MgCu5S5Se [P3m1], -0.75% biaxial strain in the (0001) plane by PBEsol → mean atomic volume 18.0 Å^3/atom
Al3Y9SO2 [P-3m1], -0.75% uniaxial strain along [0001] by HISS → D(E) averaged from about 0.4 eV below to about 0.4 eV above E_F 0.564 states/eV per atom
CoRh2 [C2/m] by BEEF-vdW → D(E) averaged from about 0.4 eV below to about 0.4 eV above E_F 1.441 states/eV per atom, DOS spin polarization near E_F -1.48 %, largest atomic spin magnetic moment 1.927 μB
ordered Mg0.375Hg0.625S [R3m], at 1 GPa by HSE06 → computed minimum direct energy gap 1.323 eV
In2ScB2N5 [Cm] by PET-MAD-S 1.6 (machine-learned potential) → E_f -0.49 eV/atom
Ni3P-type Ta3Ge by PET-OMAD-S (machine-learned potential) → mean atomic volume 17.0 Å^3/atom
InAl5As3Bi3 [P3m1], on the lattice of InAl5As3Sb3 by HSE06 → computed minimum direct energy gap 0.385 eV
AlGd3O [P-4m2], at 1.5 GPa by r2SCAN+SOC → computed energy band gap 0.00 eV
chalcopyrite silver thiogallate [I-42d] by r2SCAN → mean atomic volume 21.7 Å^3/atom; vs experiment: volume 21.15 Å³/atom (diffraction)
Au2BiSe [R-3m] by HISS → D(E) averaged from about 0.2 eV below to about 0.2 eV above E_F 0.339 states/eV per atom, ⟨v_F⟩ 8.649 10⁵ m/s
ordered Ta0.5Nb0.5P [Pc] by PET-MAD-S 1.6 (machine-learned potential) → E_f -1.06 eV/atom
TaAs2 (tantalum diarsenide) [C2/m], +1% biaxial strain in the (001) plane by PET-OMat-S+D3(BJ) (machine-learned potential) → mean atomic volume 17.9 Å^3/atom
W2Zr3 [I4/mmm], -1.6% uniaxial strain along [001] by OFR2 → mean atomic volume 19.3 Å^3/atom
CoSn2 (cobalt distannide) [I4/mcm] by r2SCAN → computed energy band gap 0.00 eV
Ag2KPSe4 [I222] by PBEsol → E_f -0.35 eV/atom
CF2OS [P21/c], -0.75% biaxial strain in the (010) plane by HSE06+D3 → mean atomic volume 16.2 Å^3/atom
AuCu3-type Sn3U by r2SCAN (remark: not the ground state; doubtful) → largest atomic spin magnetic moment 2.463 μB, Poisson's ratio from the Hill-averaged bulk and shear moduli 0.288, longitudinal sound velocity v_l (polycrystalline) 3.244 km s⁻¹, polycrystalline shear wave velocity 1.772 km s⁻¹, Debye temperature (elastic) 199.6 K; vs experiment: Debye temperature 195 K (Cu3Au type, calorimetric)
Al3Ga4N2As5 [Imm2] by PET-OMAD-S (machine-learned potential) → K_0 86 GPa
TaTi2S4Se2 [P3m1] by rev-vdW-DF2 → theoretical density 5.069 g/cm³, average nearest-neighbour interatomic distance 2.498 Å, cell parameter a 3.372 Å, cell parameter along the c axis 18.72 Å, mean Ti-site bond distance (CN = 6) 2.452 Å
LiAuMn [I4mm], spins 120° spiral by PBEsol → average nearest-neighbour interatomic distance 2.678 Å
BiAg3Ca3P2 [P-6] by PBEsol → elastic tensor component C44 39.63 GPa, Poisson's ratio from the Hill-averaged bulk and shear moduli 0.265, longitudinal sound velocity v_l (polycrystalline) 4.328 km s⁻¹, polycrystalline shear wave velocity 2.448 km s⁻¹, Debye temperature (elastic) 292.9 K
Heusler MnCo2Si [Fm-3m], -1.2% biaxial strain in the (001) plane by HSE06 → magnetization M 1.26 μB/atom; vs experiment: unstrained MnCo2Si (Fm-3m): saturation moment per atom 1.27 μB (ground state)
Mg3Co2Mn [P4/mmm] by WC → D(E) averaged from about 0.2 eV below to about 0.2 eV above E_F 1.173 states/eV per atom, DOS spin polarization near E_F -61.92 %, largest atomic spin magnetic moment 3.715 μB
Al2Au5 [C2/c], on the lattice of Cd5Al2 by MGGAC → D(E) averaged from about 0.4 eV below to about 0.4 eV above E_F 0.332 states/eV per atom
Al9Cr2 [P21/c] by PBEsol → computed energy band gap 0.00 eV
InGa3AsBi3 [Amm2] by BEEF-vdW → K_0 34 GPa
AlInCu2O4 [P2/m], -0.5% biaxial strain in the (100) plane by r2SCAN → computed minimum direct energy gap 1.538 eV
AlAg2BaTe4 [I-42m] by r2SCAN → E_f -0.74 eV/atom
GaInSTe [Ima2] by PBEsol → mean atomic volume 25.8 Å^3/atom
ZnCa [Cmcm], +3.6% shear strain between [100] and [010] by r2SCAN → D(E) averaged from about 0.2 eV below to about 0.2 eV above E_F 0.748 states/eV per atom, E(ε) − E(0) 2.043 meV per atom, shear stress 0.692 GPa
LaCN2Cl [P21/m] by vdW-DF → effective mass of electrons 3.74 m_0
ScCuTe2 [I-42d] by SevenNet-l3i5 (machine-learned potential) → elastic tensor component C44 12.22 GPa, Poisson's ratio from the Hill-averaged bulk and shear moduli 0.401, longitudinal sound velocity v_l (polycrystalline) 3.123 km s⁻¹, polycrystalline shear wave velocity 1.272 km s⁻¹, Debye temperature (elastic) 136.6 K